First-principles data

In4Te2SeS [#156], ε_biax = +3% in the (0001) plane; HSE06@PBE (remark: doubtful: the step to a band edge, which was taken from another method's bands, may not hold here); calculated electronic band gap: 0.00 eV
SnSiO4 [#47], pressure: 20 GPa; DFT-PBEsol; calculated electronic band gap: 2.65 eV
MoSeTe [#38]; GW (G0W0 from PBE); calculated electronic band gap: 0.96 eV
gamma-silicon nitride [#227]; DFT (LDA); calculated electronic band gap: 3.30 eV [expt.: band gap = 4.8 eV (cubic spinel, powder, soft X-ray absorption and emission spectroscopy)]
In3AlN4 [#6]; DFT-r2SCAN; calculated electronic band gap: 0.74 eV
GeSiO4 [#82], uniaxially strained by +1% along [001]; HSE06@PBE; calculated electronic band gap: 6.70 eV
MgScSe2I [#119], pressure: 6 GPa; GW (G0W0 from PBE); calculated electronic band gap: 3.15 eV
zinc-blende ZnS; PBE0@PBE; calculated electronic band gap: 3.90 eV [expt.: band gap = 3.6 eV (β, 0 K)]